Simulation summary

At the DFT-r2SCAN level, CaGaAlS4 [P4/nbm] shows a volume per atom of 22.1 Å³ per atom.
At the DFT-HSE06 level, ordered Mg0.5Zn0.5Se [P3m1] shows a calculated band gap of 2.75 eV.
At the DFT-r2SCAN level, ordered Zn0.5Hg0.5Se [Cm] shows a volume per atom of 26.0 Å³ per atom.
At the r2SCAN+D3(BJ) level, Sb2S2Se [R-3m] shows a volume per atom of 25.2 Å³ per atom.
According to DFT-r2SCAN, RuCoGa2 [C2/m] (remark: doubtful: two programs disagree under PBEsol) has a DOS near EF (about ±0.4 eV) of 0.545 states/eV per atom.
At the DFT-HSE06 level, Ba2LaTaO6 [C2/m] (at 5 GPa) shows a calculated smallest valence-to-conduction band gap at the same k-point of 5.343 eV.
At the optB88-vdW level, Ba3PtO4 [I4/mmm] shows a formation energy of -2.48 eV atom⁻¹.
According to SOGGA11, Ba2SrRuO6 [I4/m] (-1% biaxial strain in the (001) plane) (remark: not the ground state) has a magnetic moment of 0.20 Bohr magnetons per atom.
At the DFT-PBEsol level, Ba4Au2AsP [P2/m] shows a bulk modulus B0 of 29 GPa.
At the SevenNet-l3i5 (machine-learned potential) level, Al2Ga3P4Sb [R3m] shows a wavenumber of the lowest-lying optical phonon at the Brillouin zone centre (negative if imaginary) of 46.03 1/cm.
At the optB88-vdW level, Ba3MgO [Pm-3m] shows a Poisson's ratio (Voigt–Reuss–Hill average) of 0.313, a longitudinal sound speed in the polycrystalline material of 3.261 km s⁻¹, a polycrystalline transverse sound velocity of 1.701 km s⁻¹ and a θD from elastic constants of 174.5 K.
At the r2SCAN+D3(BJ) level, SnMoS3Te [P3m1] shows a density of 5.240 g/cm³, a mean NN distance of 2.598 Å, a lattice constant a of 3.281 Å, a c-axis length of 14.90 Å and an average of the 6 shortest interatomic distances from the Sn site of 2.897 Å.
According to sX-LDA, Bi2Te3 [R3m] has a calculated band gap of 0.51 eV. Measurements on Bi2Te3 (rhombohedral) find a band gap of 0.15 eV (approximate).
At the r2SCAN0 level, GdTaO4 [P2/c] shows a magnetic moment of 1.17 Bohr magnetons per atom. Experimentally, GdTaO4 (C2/c) has a saturation moment per atom of 1.147 μB (powder, saturating magnetisation at 2 K and 9 T).
According to DFT-r2SCAN, Y2OS2 [Ibam] has a conduction-band effective mass of 0.41 m_e.
According to DFT-HSE06, K2CdBr2Cl2 [C2/m] (-2.25% biaxial strain in the (001) plane, other dimensions held) has a calculated smallest valence-to-conduction band gap at the same k-point of 4.855 eV, a strain energy of 4.084 meV per atom and a ⟨σ∥⟩ (tension positive) of -0.970 GPa.
At the MACE-MPA-0 (machine-learned potential) level, BaSrCa2O2S2 [P3m1] shows a wavenumber of the lowest-lying optical phonon at the Brillouin zone centre (negative if imaginary) of 49.99 1/cm.
According to r2SCAN-L, YRh2NiB [P4/mmm] (+2% uniaxial strain along [100]) has a volume per atom of 14.2 Å³ per atom.
At the DFT-HSE06 level, TaTiW2 [P2/m] shows a calculated band gap of 0.00 eV.
According to GW (G0W0@r2SCAN), MgCN2 [R-3m] (+1% uniaxial strain along [0001]) has a calculated band gap of 6.42 eV.
At the PET-MAD-S 1.6+D3(BJ) (machine-learned potential) level, SrMgZn2H8 [Cmmm] shows a highest Gamma-point phonon wavenumber of the calculated cell of 1751 1/cm.
According to DFT-PBEsol, RuPt [R-3m] has a density of 17.30 g/cm³, a mean NN distance of 2.634 Å, a lattice constant a of 2.705 Å, a c-axis length of 26.91 Å and an average of the 12 shortest interatomic distances from the Ru site of 2.683 Å.
According to HSE12s, LaZrCo2 [P4/mmm] has a DOS near EF (about ±0.2 eV) of 0.523 states/eV per atom.
At the DFT (LDA) level, LiY2Ag [P4/mmm] shows a DOS near EF (about ±0.2 eV) of 0.894 states/eV per atom and an average vF of 3.310 10⁵ m/s.